Crystal  Space group  System  experimental value  Theory  Remark  Result
Ba<sub>2</sub>ZrSnO<sub>6</sub>  Fm-3m, #225  under 6 GPa  -  PBEsol  -  cell volume per atom 13.9 Å³ per atom
Ga<sub>4</sub>ScAlN<sub>6</sub>  Cm, #8  -  -  r²SCAN+D3(BJ)-ATM  -  effective mass of electrons 0.24 mₑ
MgSnO<sub>3</sub>  Pm-3m, #221  -  MgSnO3 (phase not stated): optical gap 3.38 eV (film, direct allowed, spray-deposited from 1:1 Mg:Sn solution, annealed at 500 C, Tauc plot)  optB88-vdW  -  theoretical bandgap 0.76 eV
CoCuSi<sub>2</sub>  Pmc2<sub>1</sub>, #26  biaxial ε<sub>∥</sub> = +2.25%, (001) plane  -  PBEsol  doubtful  strain-induced change in total energy 8.446 meV per atom
Ti<sub>2</sub>IrPdSi<sub>4</sub>  Pm, #6  ε_[010] = -1.5%, uniaxial  -  PET-OMat-S (machine-learned potential)  -  strain-induced change in total energy 0.920 meV per atom; stress along the uniaxial loading direction (positive for tension) -1.383 GPa
Mn<sub>2</sub>Fe<sub>4</sub>CdPb  R-3m, #166  with the lattice vectors of Mn<sub>2</sub>Fe<sub>4</sub>CdGe  -  TPSS  -  DOS near E<sub>F</sub> (about ±0.2 eV) 1.309 states/eV per atom; spin polarisation of the electronic states near the Fermi level -24.21 %; maximum site-projected spin moment 2.212 μB
ordered Sc<sub>0.875</sub>In<sub>0.125</sub>N  Cmmm, #65  -  -  PET-OMAD-S (machine-learned potential)  -  bulk modulus K 197 GPa
ordered W<sub>0.5</sub>Mo<sub>0.5</sub>N  P3m1, #156  ε_[0001] = +2.25%, uniaxial  -  r2SCAN  -  cell volume per atom 11.8 Å³ per atom
Al3InN4  Pm-3m  at 3 GPa  -  HSE06@PBE  -  theoretical bandgap 3.41 eV
MoP  P-6m2, #187  -  -  LDA  -  lowest optical phonon frequency at Γ (imaginary shown as negative) 415.6 cm^-1
Co<sub>2</sub>Ni<sub>2</sub>GeSi<sub>3</sub>  Pm, #6  -  -  LDA  -  DOS near E<sub>F</sub> (about ±0.2 eV) 0.364 states/eV per atom
Zn<sub>4</sub>InGaO<sub>7</sub>  P6<sub>3</sub>/mmc, #194  -  Zn4InGaO7 (amorphous): optical gap 2.85 eV (298 K, nominal target composition, film Zn content differs, Tauc plot)  mBJ  -  theoretical bandgap 2.66 eV
cubic ReO<sub>3</sub>  Pm-3m, #221  under 15 GPa  -  AM05  doubtful  DOS near E<sub>F</sub> (about ±0.2 eV) 0.203 states/eV per atom
BaInAs  I4<sub>1</sub>md, #109  -  -  LAK  -  DOS near E<sub>F</sub> (about ±0.2 eV) 0.263 states/eV per atom
α-GeTe  R3m  -  density 6.29 g/cm³ (rhombohedral, low-temperature, x-ray density), a = 4.163 Å (powder X-ray diffraction)  r²SCAN+rVV10  -  density 6.109 g/cc; average distance from each atom to its closest neighbor 2.813 Å; lattice constant a 4.174 Å; lattice constant c 10.82 Å; minimum pair distance r<sub>min</sub> around Ge sites 2.813 Å
GaInO3  R32  -0.75% uniaxial strain along [0001]  -  r2SCAN  -  lattice constant a 5.290 Å; lattice constant c 13.83 Å; density 6.912 g/cc; average distance from each atom to its closest neighbor 2.028 Å; shortest In–X distance (X in the first shell) 2.089 Å; maximum first-shell bond length around indium 2.276 Å
Y2InN3  P-3m1  -  -  LDA  doubtful: it includes the strain energy of another functional's geometry  heat of formation -1.46 eV/atom
ordered Si<sub>0.3</sub>Ge<sub>0.7</sub>  Cm, #8  -  -  HSE03  -  theoretical minimum direct band gap 1.179 eV
γ-WO<sub>3</sub>  -  biaxial ε<sub>∥</sub> = +1.5%, (001) plane  -  PET-OMat-S (machine-learned potential)  doubtful  strain-induced change in total energy 8.124 meV per atom; mean biaxial stress (tension positive) 5.421 GPa
ScAuGe  P63mc  +3% biaxial strain in the (11-20) plane, other dimensions held  -  PBEsol+SOC  doubtful: the average over energy may be far from the value at the Fermi level itself, and can even change the other way  DOS near E<sub>F</sub> (about ±0.2 eV) 0.358 states/eV per atom
SiP<sub>2</sub>O<sub>7</sub>  P6<sub>3</sub>/m, #176  -  SiP2O7 (AIII, monoclinic, P21/c): density 3.046 g/cm³ (single crystal, X-ray density, X-ray diffraction)  PBEsol  -  lattice constant a 4.739 Å; lattice constant c 12.05 Å; density 2.862 g/cc; average distance from each atom to its closest neighbor 1.550 Å
zinc-blende AlP  F-43m  +1.2% biaxial strain in the (110) plane  unstrained AlP (zincblende, F-43m): zone-centre TO phonon 54.5 meV, or 440 cm⁻¹  PET-MAD-S 1.6 (machine-learned potential)  without LO-TO splitting  highest optical phonon frequency at Γ 428 cm^-1
ordered Na<sub>0.5</sub>Li<sub>0.5</sub>S  P3m1, #156  -  -  PBE+D3(BJ)-ATM  -  heat of formation -0.98 eV/atom
Ti<sub>6</sub>ZnSn  P-6m2, #187  biaxial ε<sub>∥</sub> = +0.5%, (11-20) plane  -  PBE  -  cell volume per atom 17.4 Å³ per atom